Ba4TiRuO8 (space group Cmmm), -0.5% uniaxial strain along [010] by HSE06 hybrid DFT => V/N 15.2 Å3/atom
tetragonal indium monosulfide (space group I4/mmm), pressurized to 1.5 GPa by HSE06 hybrid DFT => volume strain ε<sub>V</sub> -2.129 %
Cs2InCl5 (space group P4/mmm), -1% uniaxial strain along [100] by r2SCAN meta-GGA => effective mass of electrons 0.65 m₀
cubic tetracobalt nitride (space group Pm-3m), pressurized to 12 GPa by DFT (PBEsol) => electronic DOS in a window of about ±0.2 eV centered on the Fermi energy 1.323 states/eV per atom, degree of spin polarisation around E<sub>F</sub> -75.29 %, largest local magnetic moment (spin contribution) 1.875 μ_B; vs experimental value: Co4N (Pm-3m): ordered moment = 1.48 μB (film, for Co, 300 K, XMCD)